DFT results

crystal; symmetry; case; functional; result; experimental value
MgCdHgSe₃; No. 156; -; DFT (PBEsol); "density 5.718 g/cm³; mean distance to the nearest neighbour 2.610 Å; lattice constant a 4.296 Å; lattice constant c 10.44 Å; mean distance from the Se site to its 4 nearest neighbours 2.624 Å"; -
In4GaAlSb6; P3m1; -; DFT (PBEsol); "density 5.452 g/cm³; mean distance to the nearest neighbour 2.747 Å; lattice constant a 4.504 Å; lattice constant c 22.30 Å; mean distance from the Sb site to its first shell of neighbours 2.766 Å"; -
Cu₃Ni₃P₄Cl₄; No. 44; -; DFT (PBE); "density 4.329 g/cm³; mean distance to the nearest neighbour 2.262 Å; lattice constant a 6.449 Å; lattice constant b 6.950 Å; lattice constant c 10.82 Å; mean distance from the Cu site to its first shell of neighbours 2.426 Å"; -
CuIn₂O₄; No. 227; -; DFT (PBE); "density 6.420 g/cm³; mean distance to the nearest neighbour 2.095 Å; lattice constant a 9.041 Å; mean distance from the Cu site to its 4 nearest neighbours 2.050 Å"; -
spinel Y₂CdS₄; -; -3% (001) biaxial strain; r2SCAN meta-GGA; "density 4.008 g/cm³; mean distance to the nearest neighbour 2.594 Å; shortest distance from S to its first shell of neighbours 2.548 Å; longest distance from S to its first shell of neighbours 2.743 Å; strain normal to the (001) plane 3.546 %"; unstrained Y2CdS4 (spinel, Fd-3m): density 3.94 g/cm³ (calculated from X-ray cell)
antifluorite Li₂O; -; +2.4% (001) biaxial strain; DFT (PBE); "density 1.919 g/cm³; mean distance to the nearest neighbour 2.033 Å; shortest distance from Li to its first shell of neighbours 2.033 Å; longest distance from Li to its first shell of neighbours 2.033 Å; strain normal to the (001) plane -0.418 %"; unstrained Li2O (Fm-3m): density 2.013 g/cm³ (given as specific gravity)
SnSi7; R3; -; DFT (PBEsol); "density 3.394 g/cm³; mean distance to the nearest neighbour 2.379 Å; lattice constant a 9.644 Å; lattice constant c 5.745 Å; mean distance from the Sn site to its 4 nearest neighbours 2.611 Å"; -
InGaPAs; Pc; P1 order with 50% unlike pairs; DFT (PBE); "density 4.832 g/cm³; mean distance to the nearest neighbour 2.459 Å; lattice constant a 7.147 Å; lattice constant b 8.290 Å; lattice constant c 7.147 Å; β of the conventional cell 109.5 °"; -
H2O; Cmc21; -; r2SCAN+D3(BJ); "density 1.053 g/cm³; mean distance to the nearest neighbour 0.996 Å; lattice constant a 4.311 Å; lattice constant b 7.543 Å; lattice constant c 6.987 Å; shortest distance from H to another atom 0.996 Å"; density 0.93 g/cm³ (ice XI), a = 4.502, b = 7.798, c = 7.328 Å (diffraction, on the paper's own axes)
LiHP₂O₆; No. 155; -; PBE+D3(BJ); "density 4.068 g/cm³; mean distance to the nearest neighbour 1.644 Å; lattice constant a 4.451 Å; lattice constant c 11.84 Å; mean distance from the P site to its 3 nearest neighbours 1.675 Å"; -
Sr2NbTiO6; P4/mmm; -; DFT (PBE); "density 5.330 g/cm³; mean distance to the nearest neighbour 2.146 Å; lattice constant a 4.004 Å; lattice constant c 8.005 Å; mean distance from the Nb site to its 6 nearest neighbours 2.006 Å"; -
Cu2ZnSnS4; I-42m; -; DFT (PBEsol); "density 4.679 g/cm³; mean distance to the nearest neighbour 2.305 Å; lattice constant a 5.379 Å; lattice constant c 10.78 Å; shortest distance from Sn to another atom 2.443 Å"; density 4.567 g/cm³ (kesterite, powder, X-ray density, X-ray diffraction), a = 5.427, c = 10.848 Å (kesterite, powder, X-ray diffraction)
ZnHg₅S₆; No. 6; -; DFT (PBE); "density 6.803 g/cm³; mean distance to the nearest neighbour 2.512 Å; lattice constant a 7.228 Å; lattice constant b 4.159 Å; lattice constant c 10.24 Å; β of the conventional cell 90.24 °"; -
B2 NiAl; Pm-3m; +0.5% biaxial strain in the (001) plane; DFT (PBE); "density 5.862 g/cm³; mean distance to the nearest neighbour 2.507 Å; shortest distance from Al to its first shell of neighbours 2.507 Å; longest distance from Al to its first shell of neighbours 2.507 Å; strain normal to the (001) plane -0.756 %"; unstrained NiAl (B2, Pm-3m): density 5.96 g/cm³
TaWSSe₃; No. 156; -; PBE+D3(BJ); "density 8.795 g/cm³; mean distance to the nearest neighbour 2.524 Å; lattice constant a 3.319 Å; lattice constant c 12.54 Å; mean distance from the Ta site to its 6 nearest neighbours 2.574 Å"; -
Ba₂TiRuO₆; No. 123; -; DFT (PBE); "density 6.608 g/cm³; mean distance to the nearest neighbour 2.169 Å; lattice constant a 4.013 Å; lattice constant c 8.106 Å; mean distance from the Ba site to its 12 nearest neighbours 2.847 Å"; -
CaRu₂P₂; No. 139; -; DFT (PBEsol); "density 6.447 g/cm³; mean distance to the nearest neighbour 2.479 Å; lattice constant a 4.031 Å; lattice constant c 9.641 Å; mean distance from the Ru site to its 4 nearest neighbours 2.319 Å"; a = 4.044 Å (122-type tetragonal, powder XRD)
antiperovskite MgCo3C; Pm-3m; -; DFT (PBE); "density 6.627 g/cm³; mean distance to the nearest neighbour 2.039 Å; lattice constant a 3.766 Å; mean distance from the Mg site to its 12 nearest neighbours 2.663 Å"; a = 3.802 Å (powder X-ray diffraction)
As₂Te₂Se; No. 160; -; PBE+D3(BJ); "density 6.382 g/cm³; mean distance to the nearest neighbour 2.782 Å; lattice constant a 3.970 Å; lattice constant c 27.67 Å; mean distance from the Se site to its 3 nearest neighbours 2.692 Å"; -
LaSr4; R-3m; -; r2SCAN meta-GGA; "density 3.141 g/cm³; mean distance to the nearest neighbour 4.107 Å; lattice constant a 4.153 Å; lattice constant c 51.95 Å; mean distance from the La site to its 12 nearest neighbours 4.115 Å"; -
ordered Si₀.₅Ge₀.₅O₂; No. 113; -; DFT (PBE); "density 5.141 g/cm³; mean distance to the nearest neighbour 1.804 Å; lattice constant a 4.354 Å; lattice constant c 5.611 Å; mean distance from the Si site to its 6 nearest neighbours 1.813 Å"; -
ordered GeS₀.₂₅Se₀.₅Te₀.₂₅; No. 12; -; DFT (PBEsol); "density 5.785 g/cm³; mean distance to the nearest neighbour 2.764 Å; lattice constant a 13.14 Å; lattice constant b 3.956 Å; lattice constant c 6.811 Å; β of the conventional cell 99.62 °"; -
RuFe; No. 221; -; DFT (PBE); "density 10.04 g/cm³; mean distance to the nearest neighbour 2.564 Å; lattice constant a 2.960 Å; shortest distance from Ru to another atom 2.564 Å"; -
ZrO2; Pnma; -; DFT (PBEsol); "density 3.244 g/cm³; mean distance to the nearest neighbour 1.993 Å; lattice constant a 6.498 Å; lattice constant b 4.007 Å; lattice constant c 9.689 Å; shortest distance from Zr to another atom 1.951 Å"; ZrO2 (phase not stated): density 6.1 g/cm³ (ceramic, hot isostatically pressed)